Computed values

Calculations on V6BaO11 in P63/mmc with r2SCAN meta-GGA yield a heat of formation of -2.8 eV atom⁻¹. Measurements on KBO2 (R-3c) find a formation enthalpy of -994.96 kJ/mol, or -2.578 eV/atom (298 K). Calculations on KBO2 in R-3c with rVV10 yield a heat of formation of -2.4 eV atom⁻¹. Calculations on CuBa2TeO6 in C2/m with PBE+D3 yield a heat of formation of -1.8 eV atom⁻¹. As measured, As2O5 (P212121) has a formation enthalpy of -221.1 kcal/mol (298 K). Calculations on As2O5 in P212121 with HSEsol yield a heat of formation of -1.2 eV atom⁻¹. Experimentally, Mg2Ge (Fm-3m) has a formation enthalpy of -115.2 kJ/mol (cubic, 298 K). Calculations on antifluorite Mg2Ge in Fm-3m with LAK yield a heat of formation of -0.2 eV atom⁻¹. Calculations on α-W2YbKO8 with revPBE yield a heat of formation of -2.3 eV atom⁻¹. Calculations on Sr2SnS3F2 in Pnma with MS2 yield a heat of formation of -2.2 eV atom⁻¹. When Al3Pt2 (P-3m1) is measured, the formation enthalpy is -475 kJ/mol, or -0.9846 eV/atom (quoted from the de Boer and Pretorius compilations). Calculations on Al3Pt2 in P-3m1 with vdW-DF2 yield a heat of formation of -1.0 eV atom⁻¹. With r2SCAN+rVV10, we obtain for Pb2KCl5 in P21/c (remark: it relaxed far from the starting structure) a heat of formation of -1.7 eV atom⁻¹. Calculations on beta-GaLiO2 with DFT (PBE) yield a heat of formation of -2.0 eV atom⁻¹. Calculations on LaB4 in P4/mbm with HSE06 hybrid DFT yield a heat of formation of -0.6 eV atom⁻¹. With PBE+U, we obtain for distorted inverse spinel VCuLiO4 a heat of formation of -1.9 eV atom⁻¹. Calculations on spinel Sc2ZnS4 with B3LYP yield a heat of formation of -1.9 eV atom⁻¹. Experimentally, Na2SO4 (Fddd) has a formation enthalpy of -1387.1 kJ/mol (298.15 K). Calculations on thenardite (Na2SO4) in Fddd with DFT (PBE) yield a heat of formation of -1.8 eV atom⁻¹. In experiments on KClO4 (Pnma), the formation enthalpy is -432.8 kJ/mol (298.15 K). Calculations on orthorhombic KClO4 with r2SCAN+D3 yield a heat of formation of -0.8 eV atom⁻¹. Calculations on Sn2RbBr5 in I4/mcm with B3LYP yield a heat of formation of -1.1 eV atom⁻¹. Calculations on Ga2MgS4 in C2/c with HSE06 hybrid DFT yield a heat of formation of -1.0 eV atom⁻¹. Calculations on cubic BaSnO3 in Pm-3m with r2SCANh yield a heat of formation of -2.5 eV atom⁻¹. In experiments on NiPr (Cmcm), the formation enthalpy is -56.2 kJ/mol (CrB type). With BEEF-vdW, with its ensemble's spread, we obtain for CrB-type NiPr a heat of formation of -0.3 eV atom⁻¹. In experiments on Ti2Y2O7 (Fd-3m), the formation enthalpy is -3870 kJ/mol (powder, 298.15 K, oxide melt solution calorimetry). Calculations on pyrochlore Ti2Y2O7 in Fd-3m with optB86b-vdW yield a heat of formation of -3.6 eV atom⁻¹. Calculations on AuHf2 in I4/mmm with r2SCAN+D3 yield a heat of formation of -0.5 eV atom⁻¹. With r2SCAN+D3, we obtain for Mo3Sb7 in Im-3m a heat of formation of 0.0 eV atom⁻¹. With r2SCAN meta-GGA, we obtain for NdAlGe in I41md a heat of formation of -0.8 eV atom⁻¹. Calculations on double perovskite FeNaCs2Cl6 in Fm-3m with r2SCAN+rVV10 yield a heat of formation of -1.9 eV atom⁻¹. With vdW-DF3-opt2, we obtain for In4(P2S6)3 in P21/c a heat of formation of -0.4 eV atom⁻¹. Experimentally, HgCl (I4/mmm) has a formation enthalpy of -265.22 kJ/mol for Hg2Cl2, or -0.68721 eV/atom (298 K). With r2SCAN+rVV10, we obtain for HgCl in I4/mmm a heat of formation of -0.7 eV atom⁻¹. With revPBE+D3, we obtain for EuTiO3 in Pm-3m a heat of formation of -3.1 eV atom⁻¹. Experiment gives ZrNi (Cmcm) a formation enthalpy of -101 kJ/mol (give or take 0.016, by direct synthesis calorimetry). Calculations on B33 ZrNi in Cmcm with revPBE+D3 yield a heat of formation of -0.5 eV atom⁻¹. When Hg2SO4 (P2/c) is measured, the formation enthalpy is -740 kJ/mol (298.15 K, CODATA evaluation of measurements). Calculations on Hg2SO4 in P2/c with vdW-DF2 yield a heat of formation of -0.9 eV atom⁻¹. Calculations on spinel Sn3N4 in Fd-3m with vdW-DF-cx yield a heat of formation of 0.1 eV atom⁻¹. Calculations on trirutile Ta2ZnO6 with DFT-LDA yield a heat of formation of -2.8 eV atom⁻¹. When Al2Sc (Fd-3m) is measured, the formation enthalpy is -141.6 kJ/mol (reaction calorimetry). With r2SCAN+D3, we obtain for cubic Laves phase Al2Sc a heat of formation of -0.5 eV atom⁻¹.